{"compound": "WReTe4", "system": "nanosheet", "method": "MACE-MPA-0 (machine-learned potential)", "ΔH_f [eV per atom]": -0.03}
{"compound": "ZrWGe2", "space_group": "Immm", "method": "GGA-PBE", "ΔH_f [eV per atom]": -0.06}
{"compound": "BiTaSe4", "space_group": "Cmmm", "method": "AM05", "ΔH_f [eV per atom]": -0.31}
{"compound": "Ta3C2Si", "space_group": "P6_3/mmc", "method": "GGA-PBEsol", "ΔH_f [eV per atom]": -0.62}
{"compound": "Ti3VO8", "space_group": "Cmmm", "system": "initial structure: Cmmm, form 1", "method": "LDA", "remark": "doubtful: it includes the strain energy of another functional's geometry", "ΔH_f [eV per atom]": -3.31}
{"compound": "WCrO6", "space_group": "Amm2", "method": "TPSS", "remark": "doubtful: it includes the strain energy of another functional's geometry", "ΔH_f [eV per atom]": -1.69}
{"compound": "Ga5BN4As2", "space_group": "P3m1", "method": "GGA-PBEsol", "ΔH_f [eV per atom]": -0.29}
{"compound": "Sn15C", "space_group": "Amm2", "method": "GGA-PBE", "ΔH_f [eV per atom]": 0.20}
{"compound": "Mo3VS8", "space_group": "Pmm2", "method": "PBE+D3(BJ)", "ΔH_f [eV per atom]": -1.01}
{"compound": "B3N2As", "space_group": "Imm2", "method": "r²SCAN", "remark": "doubtful: it includes the strain energy of another functional's geometry", "ΔH_f [eV per atom]": -0.31}
{"compound": "TiSnSi2O8", "space_group": "Pmmn", "method": "r²SCAN", "remark": "doubtful: it includes the strain energy of another functional's geometry", "ΔH_f [eV per atom]": -2.65}
{"compound": "SrAl2SnO6", "space_group": "R32", "method": "LDA", "remark": "doubtful: it includes the strain energy of another functional's geometry", "ΔH_f [eV per atom]": -2.82}
{"compound": "NaTi2V3O8", "space_group": "Cm", "method": "PBE+U", "ΔH_f [eV per atom]": -2.74}
{"compound": "ScInTe2Se", "space_group": "P2/m", "method": "GGA-PBEsol", "ΔH_f [eV per atom]": -0.70}
{"compound": "W2CoAg", "space_group": "Pmmm", "method": "LAK", "remark": "doubtful: it includes the strain energy of another functional's geometry", "ΔH_f [eV per atom]": 0.67}
{"compound": "SrTiO3", "space_group": "P6_3/mmc", "method": "SevenNet-0 (machine-learned potential)", "ΔH_f [eV per atom]": -3.15, "expt.": "SrTiO3 (perovskite, Pm-3m): formation enthalpy -1653 kJ/mol (galvanic cell measurements)"}
{"compound": "GeSiS4", "space_group": "I-4", "method": "GGA-PBEsol", "ΔH_f [eV per atom]": -0.51}
{"compound": "Mo2Ti3N5", "space_group": "I4/mmm", "method": "MACE-MPA-0 (machine-learned potential)", "ΔH_f [eV per atom]": -1.17}
{"compound": "Zn6S3Se2Te", "space_group": "P4/mmm", "method": "GGA-PBE", "ΔH_f [eV per atom]": -0.35}
{"compound": "Co2Cu", "space_group": "I4/mcm", "method": "GGA-PBE", "ΔH_f [eV per atom]": 0.40}
{"compound": "InAlP2", "space_group": "P-4m2", "method": "r²SCAN", "ΔH_f [eV per atom]": -0.54}
{"compound": "NbWMo2Se8", "space_group": "Pmm2", "method": "LDA", "remark": "doubtful: it includes the strain energy of another functional's geometry", "ΔH_f [eV per atom]": -0.72}
{"compound": "AgScSSe", "space_group": "Cc", "method": "GGA-PBE", "remark": "doubtful: it includes the strain energy of another functional's geometry", "ΔH_f [eV per atom]": -1.05}
{"compound": "In3Ga4Sb7", "space_group": "R3m", "method": "GGA-PBEsol", "ΔH_f [eV per atom]": -0.08}
{"compound": "ZrSiO4", "space_group": "P-4m2", "method": "r²SCAN", "remark": "doubtful: it includes the strain energy of another functional's geometry", "ΔH_f [eV per atom]": -2.81, "expt.": "ZrSiO4 (phase not stated): formation enthalpy -2033.4 kJ/mol, or -3.5125 eV/atom (298 K)"}
{"compound": "W2Mo2S7Se", "space_group": "Pm", "method": "r²SCAN", "remark": "doubtful: it includes the strain energy of another functional's geometry", "ΔH_f [eV per atom]": -0.92}
{"compound": "HgMg2STe2", "space_group": "P3m1", "method": "GGA-PBEsol", "ΔH_f [eV per atom]": -0.73}
{"compound": "MoHg7", "space_group": "Fm-3m", "method": "GGA-PBEsol", "ΔH_f [eV per atom]": 0.21}
{"compound": "Na3AsS4", "space_group": "I-43m", "method": "r²SCAN", "ΔH_f [eV per atom]": -0.94}
{"compound": "ZrS2", "space_group": "P4_2/nmc", "method": "WC", "remark": "doubtful: it includes the strain energy of another functional's geometry", "ΔH_f [eV per atom]": -1.42, "expt.": "ZrS2 (P-3m1): formation enthalpy -135.3 kcal/mol (298 K)"}
{"compound": "HfGeN2", "space_group": "C2/m", "method": "GGA-PBEsol", "ΔH_f [eV per atom]": -0.89}
{"compound": "HfNb3N4", "space_group": "P-6m2", "method": "GGA-PBEsol", "ΔH_f [eV per atom]": -1.50}